Task: estimate the PBE+D3(BJ) result for a sheet of PtTiSe₃Te (space group Cm, No. 8) (1 layer) (remark: doubtful).
Answer: density of states within about 0.2 eV of the Fermi level 0.225 states/eV per atom

Task: estimate the MACE-MPA-0 (machine-learned potential) result for Cu₂Ni₂Co (space group I4/mmm, No. 139).
Answer: bulk modulus 186 GPa

Q: What does HSE give for Al₂CTe(112̄0) (space group R3m, No. 160) (7.2 Å film)?
A: The electron affinity is 3.62 eV.

Q: What does GGA-PBEsol give for a sheet of Pb4S3O?
A: The electron affinity is 3.01 eV.

Q: What does rSCAN give for the (100) surface of tetragonal ZrOS (space group P4/nmm) (9.0 Å film)?
A: The electron affinity is 4.32 eV.

Task: estimate the PET-OMat-S (machine-learned potential) result for Co₂SrAs₂ (space group I4/mmm, No. 139).
Answer: volume 18.3 Å³ per atom

Task: estimate the GGA-PBE result for AlN(110) (space group F4̄3m, No. 216) (7.7 Å film).
Answer: electron affinity 3.05 eV
Experimentally, AlN (phase not stated) has an electron affinity of 1.9 eV (clean surface, approximate).

Q: What does GGA-PBEsol give for substitutional Bi on the Ge site (site 4 of 5) in ordered Si₀.₅Ge₀.₅ (space group Cm, No. 8) (10% Bi)?
A: The lattice constant a is 13.12 Å, the lattice constant b is 3.983 Å, the lattice constant c is 9.679 Å, the mean distance from the doped site to its 4 nearest neighbours is 2.703 Å and the change in volume per atom is 3.425 %.

Q: What does HSE06@PBE give for I substituting for Br in a sheet of Ge2PBr (1 in 8) (remark: doubtful)?
A: The ionization energy is 5.63 eV.

Task: estimate the GGA-PBE result for rhombohedral NbKO₃.
Answer: volume 13.4 Å³ per atom
Experimentally, NbKO3 (P4mm) has a volume of 12.98 Å³/atom (diffraction).

Task: estimate the GGA-PBEsol result for the (100) surface of marcasite-type FeSe2 (space group Pnnm) (11.8 Å film).
Answer: work function 5.04 eV

Q: What does GGA-PBE give for substitutional In on the Cd site in ordered Cd₀.₅Mg₀.₅Te (space group P3m1, No. 156) (11.1% In) (remark: doubtful)?
A: The net spin moment of the cell is 0.496 μB and the largest spin moment on one atom is 0.108 μB.

Task: estimate the GGA-PBEsol result for ordered Hf₀.₂₅Zr₀.₇₅N (space group C2/m, No. 12).
Answer: density of states within about 0.4 eV of the Fermi level 0.322 states/eV per atom

Q: What does r²SCAN give for NbPSe(100) (space group Immm, No. 71) (3.4 Å film) (remark: doubtful: it includes the strain energy of another functional's geometry)?
A: The surface energy is 0.83 J/m².

Q: What does GGA-PBEsol give for the (11-20) surface of InGa4P3As2 (space group R3m) (7.9 Å film)?
A: The calculated band gap is 1.07 eV.

Q: What does PBE+D3 give for ZnLi(110) (space group Pm3̄m, No. 221) (8.6 Å film)?
A: The density of states within about 0.2 eV of the Fermi level is 0.448 states/eV per atom.

Task: estimate the r2SCAN+D3(BJ) result for a sheet of WS₃ (space group P4/ncc, No. 130) (2 layers).
Answer: cleavage energy 0.37 J/m²

Q: What does GGA-PBEsol give for the (0001) surface of corundum V2O3 (space group R-3c) (4.7 Å film)?
A: The magnetic moment is 0.78 μB per atom.

Q: What does HSE give for the (10-10) surface of LiI (space group P63mc) (4.0 Å film)?
A: The electron affinity is 1.65 eV.
In experiments on LiI (Fm-3m), the electron affinity is 1.4 eV.

Task: estimate the GGA-PBEsol result for VPb₂YO₆(010) (space group Amm2, No. 38) (12.4 Å film).
Answer: mean distance to the nearest neighbour 1.970 Å, distance between the film's outermost nuclei 11.88 Å and shortest distance between two atoms 1.632 Å

Task: estimate the PET-OMAD-S (machine-learned potential) result for hexagonal GaN(101̄0) (8.4 Å film).
Answer: surface energy 1.70 J/m²

Task: estimate the PBEsol+D3(BJ) result for a (110) film of AlAs (about 14 Å thick, with Sb for the outermost As).
Answer: electron affinity 4.54 eV

Task: estimate the rev-vdW-DF2 result for orthorhombic GeS (space group Pnma, No. 62).
Answer: lattice constant a 10.62 Å, lattice constant b 3.687 Å, lattice constant c 4.293 Å, density 4.137 g/cm³, mean distance to the nearest neighbour 2.459 Å and mean spacing of the layers 5.310 Å
Experiment gives it a = 10.481, b = 3.646, c = 4.299 Å (diffraction, on the paper's own axes) and a density of 4.24 g/cm³ (single crystal, 298 K).

Q: What does AM05 give for Cu₃AgPt(112̄0) (space group R3m, No. 160) (5.5 Å film) (remark: doubtful: it includes the strain energy of another functional's geometry)?
A: The surface energy is 1.95 J/m².

Task: estimate the r²SCAN result for SnGe₃S₆Se₂ (space group P1, No. 1).
Answer: mean distance from Ge to its 4 nearest neighbours 2.263 Å

Q: What does r²SCAN give for rock-salt MgO(001) (8.5 Å film)?
A: The electron affinity is 1.33 eV.
Experiment gives MgO (Fm-3m) an electron affinity of 0.85 eV.

Task: estimate the GGA-PBEsol result for pyrite-type CdSe₂(001) (space group Pa3̄, No. 205) (13.5 Å film) (remark: doubtful: it includes the strain energy of another functional's geometry).
Answer: surface energy 0.29 J/m²

Task: estimate the GGA-PBEsol result for ordered CoGe₀.₅Si₀.₅(100) (space group P2₁, No. 4) (13.4 Å film).
Answer: surface energy 1.77 J/m²

Task: estimate the PBE+D3 result for a neutral Ga-on-As antisite (next to 4 Ga) in Ga2AlPAs2 (space group P3m1) (24-atom cell).
Answer: calculated gap between filled and empty levels 0.000 eV

Task: estimate the RPBE result for ordered Sn₀.₁₂₅Si₀.₈₇₅C (space group F4̄3m, No. 216).
Answer: electron effective mass 0.37 electron masses

Q: What does r2SCAN+rVV10 give for a neutral vacancy on the Ge sublattice (site 4 of 4) in SnSi₄CGe₄ (space group Cm, No. 8) (30-atom cell, from the pure elements) (remark: doubtful: it includes the strain energy of another functional's geometry)?
A: The formation energy is 2.18 eV.

Q: What does GGA-PBE give for a neutral B interstitial defect in ordered In₀.₂Al₀.₈ (space group I4/mmm, No. 139) (25-atom cell)?
A: The largest shift of a host atom is 0.248 Å.